Calculated properties

## α-PbO2-type GeO2 [Pbcn]
AM05 results
cell volume per atom: 9.5 Å³/atom
observed: GeO2 (P42/mnm): volume = 9.23 Å³/atom (diffraction)

## cubic Sn6SiO8 [F-43m]
MACE-MPA-0 (machine-learned potential) results
cell volume per atom: 19.0 Å³/atom
observed: Sn6SiO8 (P63mc): volume = 18.77 Å³/atom (diffraction)

## hexagonal Ni2Si3 [P63/mmc]
r2SCAN meta-GGA results
cell volume per atom: 12.8 Å³/atom

## rhombohedral Zn3HgSTe3 [R3m]
r2SCAN meta-GGA results
cell volume per atom: 27.8 Å³/atom